DFT results

Calculations on Li$_{2}$MnF$_{4}$ (C2/m) (element: Li) with r2SCAN+U yield an energy above rivals once emptied of Li of 43 meV per atom.
Calculations on BaNi2Ge2 (I4/mmm) with r²SCAN yield a net moment of 0.0 μB per atom.
Calculations on Sr$_{3}$Re$_{2}$O$_{9}$ (R-3m) with r²SCAN yield an energy of formation of -2.5 eV per atom.
With PBEsol+DMFT at 600 K, paramagnetic, we obtain for MnGeF$_{8}$ (Imm2) (double counting: following, kelvin: 600) a paramagnet's largest lasting local moment along one axis by DMFT of 3.0 μB and a largest instantaneous local moment along one axis by DMFT of 3.11 μB.
Calculations on CsVBr$_{3}$ (P6$_{3}$/mmc) with r2SCAN+rVV10 yield a volume of 31 Å³ per atom. In experiments on it, the volume is 31.36 Å³/atom (diffraction).
Calculations on Li$_{2}$BaF$_{4}$ (P2) (start: r²SCAN) with G₀W₀@r2SCAN yield a least direct gap by G0W0 from r2SCAN of 11.10 eV and an excess of the least direct gap over the band gap by G0W0 from r2SCAN of 0.00 eV.
With GGA-PBE, we obtain for rock-salt EuTe (Fm-3m) a largest atomic moment of 6.85 μB, a magnetisation of 1.17 T, a size of the spin polarisation at Fermi level of 92 % and a lead of parallel spins over the best other order of 17 meV per magnetic atom. Measurements on it find an ordered moment of 6.94 μB (NaCl type, for Eu, extrapolated to 0 K).
With HSEsol, we obtain for ordered BiI$_{0.5}$Br$_{0.5}$ (C2/m) a calculated band gap of 1.0 eV. Measurements on BiI0.5Br0.5 (alloy, C2/m) find a band gap of 0.1 eV (77 K, laser ARPES on cleaved).